Simulation summary

HgSnAs2 (mercury tin arsenide) (I-42d), neutral As-on-Hg antisite (AsHg), calculated in a cell of 32 atoms; r²SCAN; mean outward shift of the defect site's first shell of neighbours: -0.024 Å; largest shift of a host atom: 0.059 Å
Mg2Y3Sc intermetallic (P4/mmm); r²SCAN; volume: 28.3 Å³ per atom
NbHf4C2N3 (I4mm); optPBE-vdW; density of states within about 0.2 eV of the Fermi level: 0.329 states/eV per atom
BaRh2Zn intermetallic (R-3m), (10-10) facet, d_slab = 7.7 Å; HSE06; work function: 3.25 eV
Ti6BP2 (P-62m), neutral Ti vacancy (VTi) (12-fold site), calculated in a cell of 27 atoms; HISS; density of states within about 0.4 eV of the Fermi level: 0.406 states/eV per atom
D022 vanadium trialuminide, Rh substitutional on Al (Rh_Al) (site 2 of 2), 1-in-27 replacement; PBEsol; density of states within about 0.4 eV of the Fermi level: 0.485 states/eV per atom
WAl5 intermetallic (C2/c), Ta substitutional on W (TaW), 1-in-6 replacement; r²SCAN; density of states within about 0.4 eV of the Fermi level: 0.223 states/eV per atom
MnNiCl6 (manganese nickel chloride) (P-31m), neutral Cl interstitial (Cl_i), pure-element reservoirs, 24-atom supercell; r²SCAN (remark: doubtful: it includes the strain energy of another functional's geometry); formation energy: 1.24 eV
Sr2MgZn (R3m), Cu substituting for Mg, 1 in 7; PET-OMAD-S (machine-learned potential); substitution energy: -0.25 eV
hP12-tungsten diboride (P63/mmc), Ga substitutional on W (GaW), 1-in-16 replacement; SOGGA11; density of states within about 0.4 eV of the Fermi level: 0.276 states/eV per atom
CaYIn6 intermetallic (P4/mmm), Hf substitutional on Y (HfY), 1-in-4 replacement; HISS; density of states within about 0.4 eV of the Fermi level: 0.380 states/eV per atom
FeBiO4 (iron bismuth oxide) (Cmmm), neutral O vacancy (VO) (4-fold site), pure-element reservoirs, 24-atom supercell; HSE06 (remark: doubtful: it includes the strain energy of another functional's geometry); formation energy: 1.21 eV
Rh7Ni intermetallic (Fm-3m), neutral Rh vacancy (VRh) (next to 2 Ni and 10 Rh), supercell size: 32 atoms, chemical potential limit: Ni-rich; r²SCAN; formation energy: 1.94 eV
Zr2MoRh intermetallic (P4/mmm), Nb substitutional on Mo (NbMo), 1-in-8 replacement; r²SCAN; density of states within about 0.4 eV of the Fermi level: 0.784 states/eV per atom
TiZrCoSi2 (F222); r²SCAN; longitudinal speed of sound in a polycrystal: 6.514 km/s; transverse speed of sound in a polycrystal: 3.359 km/s; elastic Debye temperature: 450.4 K
Fr2NaAlCl6 (francium sodium aluminum chloride) (Fm-3m); r²SCAN (remark: doubtful); hole mass (harmonic mean over directions): 2.010 m_e
BaIr2In9 (P6/mmm), Fe substituting for Ir, 1 in 4; PBEsol; density of states within about 0.4 eV of the Fermi level: 0.279 states/eV per atom
V6CoPd intermetallic (Pm-3); mBEEF; density of states within about 0.4 eV of the Fermi level: 1.205 states/eV per atom
TiRhPdGa (I-4m2), neutral Ti-on-Ga antisite, 32-atom cell, from the pure elements; r2SCAN+SOC; formation energy: 0.89 eV
NbW2MoTe8 (niobium tungsten molybdenum telluride) (Pmm2), Sb substitutional on Te (SbTe) (next to 1 Nb and 2 W), 1-in-16 replacement; rev-vdW-DF2; density of states within about 0.4 eV of the Fermi level: 0.389 states/eV per atom
GaP (gallium phosphide); r²SCAN; lattice constant a: 5.451 Å; vs measured: a = 5.451 Å (powder X-ray diffraction)
TiPtGa intermetallic (P63/mmc); HSEsol; density of states within about 0.2 eV of the Fermi level: 0.352 states/eV per atom
MoPd8 intermetallic (I4/mmm), (110) facet, d_slab = 5.8 Å; PBEsol; surface energy: 1.76 J/m²
MoTe2 (P-6m2), sheet, 1 layer; rVV10; electron affinity: 3.98 eV; vs measured: MoTe2 (P63/mmc): electron affinity 4.14 eV (film, 5.6 nm, UPS valence edge combined with the Tauc gap)
RhPt2Zn (R-3m), (11-20) surface, 9.6 Å film; HISS (remark: doubtful); work function: 4.70 eV
Cs2TeCl4I2 (I4/mmm); PET-OMat-S (machine-learned potential) (remark: without LO-TO splitting); highest zone-center phonon: 251 cm⁻¹
Cr2Hf2C3 (chromium hafnium carbide) (R3m), Sc substitutional on Hf (ScHf) (3-fold site), with 25% scandium; SOGGA (remark: doubtful); density of states within about 0.4 eV of the Fermi level: 0.472 states/eV per atom; spin polarisation near the Fermi level: -24.59 %; net spin moment of the cell: 0.705 μB; largest spin moment on one atom: 1.434 μB
Ga3In2As3Sb2 (100) (Imm2), d_slab = 4.2 Å; LDA; electron affinity: 3.92 eV
KRbC2O2 (Cmcm); WC (remark: doubtful); hole mass (harmonic mean over directions): 2.620 m_e
NaCl-type indium phosphide, Hf substitutional on In (HfIn), with 25% hafnium; r2SCAN+rVV10; density of states within about 0.4 eV of the Fermi level: 0.217 states/eV per atom
Ga2AlInSe6 (gallium aluminum indium selenide) (Cm); rev-vdW-DF2; hole mass (harmonic mean over directions): 0.645 m_e; energy of mixing from GaAlSe3 and GaInSe3 in the Cmc21 structure: 5.099 meV/atom
RbTiSe2 (C2/c); HSE06; shortest distance between two atoms: 2.450 Å